DFT results

Compound & Symmetry & Case & Method & Remark & Result & lab value \\
\hline
PdBa4O6 & R-3c & ε_biax = +2.4% in the (10-10) plane & DFT-r2SCAN & doubtful & strain energy per atom 8.770 meV/atom & - \\
Sc3GaO6 & R3 & ε_biax = +0.5% in the (0001) plane & DFT-r2SCAN & - & perpendicular strain ε⊥ along the (0001) normal -0.449 % & - \\
La2Si2O7 & Fd-3m & -2.4% uniaxial strain along [001], other dimensions held & DFT-PBE & without LO-TO splitting & top zone-centre optical mode 661 1/cm & - \\
Fe2Si3 & P-4c2 & ε_biax = +1.5% in the (001) plane & DFT-PBEsol & doubtful: the gap is so narrow that the bands may be crossed or inverted & calculated minimum vertical band gap 0.138 eV & - \\
MnTiCa2O6 & Fm-3m & - & SevenNet-0 (machine-learned potential) & not the ground state & longitudinal acoustic velocity (polycrystalline average) 7.918 km/s; isotropic aggregate VS 4.462 km/s; Debye temperature ΘD from the average sound velocity 658.6 K & - \\
Cd2HgS2Se & P3m1 & -2.4% biaxial strain in (0001), no Poisson relaxation & WC & doubtful: the gap is so narrow that the bands may be crossed or inverted & calculated minimum vertical band gap 0.134 eV & - \\
HgCdSSe & Pmm2 & - & PET-OMat-S (machine-learned potential) & - & atomic volume 28.4 Å3/atom & - \\
Sr2BaO3 & P-3m1 & P3m1-ordered, unlike-pair fraction 17% & DFT-PBEsol & - & atomic volume 18.1 Å3/atom & - \\
α-CoNaO2 & - & - & MACE-MPA-0+D3(BJ) (machine-learned potential) & - & lowest Γ-point phonon frequency excluding acoustic modes (imaginary reported as negative) 175.3 1/cm & - \\
PtSiCSn & P3m1 & - & optB88-vdW & - & density of states within about 0.2 eV of the Fermi energy 0.293 states/eV per atom & - \\
Sc3YO6 & R3 & +2.4% [0001] uniaxial strain, lateral dimensions fixed & DFT-PBE & doubtful & mh* (harmonic average over directions) 2.060 m0 & - \\
Ti2NbGe6 & C222 & -1% biaxial strain in the (010) plane & DFT-r2SCAN & - & density of states within about 0.2 eV of the Fermi energy 0.313 states/eV per atom; strain energy per atom 3.666 meV/atom; average in-plane normal stress (+ tensile, − compressive) -3.607 GPa & - \\
Sc2GeSiO7 & Cm & ε_biax = +2.4% in the (010) plane & DFT-PBEsol & - & electron effective mass 2.53 m0 & - \\
Mg3Zn2O5 & C2/m & - & PBE+D4 & - & calculated minimum vertical band gap 2.608 eV & - \\
Cs4TlNbBr12 & R-3m & - & HSE06@PBE & - & calculated band-gap energy 2.02 eV & - \\
Mg10GeBi & C2 & ε_biax = +0.8% in the (001) plane & DFT-PBE & - & atomic volume 23.1 Å3/atom & - \\
CrRe2 & P-3m1 & - & MACE-MPA-0 (machine-learned potential) & - & compression modulus 235 GPa & - \\
InGaAlN3 & Cmc21 & +1.5% biaxial strain in the (010) plane & DFT-PBEsol & - & atomic volume 12.5 Å3/atom & - \\
Ta2SiS2 & R-3m & ε_biax = -1% in the (0001) plane & PBE+D3(BJ) & - & perpendicular strain ε⊥ along the (0001) normal 0.858 % & - \\
NbZrHfN3 & Imm2 & ε_biax = -0.8% in the (001) plane & DFT-PBE & - & density of states within about 0.2 eV of the Fermi energy 0.321 states/eV per atom; strain energy per atom 2.418 meV/atom; average in-plane normal stress (+ tensile, − compressive) -4.088 GPa & - \\
NiAs-type ZrTe & P63/mmc & - & DFT-PBEsol & - & atomic volume 23.0 Å3/atom & volume 22.75 Å³/atom (diffraction) \\
AlScO3 & R3c & 2.5 GPa & DFT-PBEsol & doubtful & cell length c 13.06 Å & - \\
TaTiO4 & Cmmm & - & DFT-PBEsol & - & atomic volume 11.1 Å3/atom & - \\
HfTiCN & P4/mmm & - & DFT-PBE & - & a-axis length 3.182 Å; cell length c 4.409 Å; crystal density 9.385 g/cm3; average nearest-neighbor distance ⟨dNN⟩ 2.205 Å; shortest center-to-vertex distance in the Hf coordination polyhedron 2.205 Å; longest Hf–X distance (X = first-shell neighbor) 2.250 Å & - \\
MoTi2ZrSi8 & C222 & - & PET-OMAD-S (machine-learned potential) & - & heat of formation -0.63 eV atom⁻¹ & - \\
PbSn2Si2 & R3m & - & DFT-PBEsol & - & density of states within about 0.2 eV of the Fermi energy 0.113 states/eV per atom & - \\
V3HfSe8 & P1 & - & MACE-MPA-0 (machine-learned potential) & - & compression modulus 51 GPa & - \\
In2ScN3 & Cmc21 & +1% [001] uniaxial strain, lateral dimensions fixed & MACE-MPA-0 (machine-learned potential) & - & strain energy per atom 0.812 meV/atom; stress along the uniaxial loading direction (positive for tension) 1.655 GPa & - \\
GeSi2N4 & Pm & -3% uniaxial strain parallel to [001] & GFN1-xTB (tight binding) & - & calculated minimum vertical band gap 4.324 eV & - \\
Zn3SeTe2 & P-3m1 & - & DFT-PBE & - & heat of formation -0.23 eV atom⁻¹ & - \\
Ta2CN & P4/nmm & - & SevenNet-0 (machine-learned potential) & - & atomic volume 11.1 Å3/atom & - \\
B2 NaCl & Pm-3m & - & GW (G0W0@PBEsol) & - & calculated minimum vertical band gap 7.146 eV & NaCl (NaCl structure, Fm-3m): band gap 8.5 eV (approximate value) \\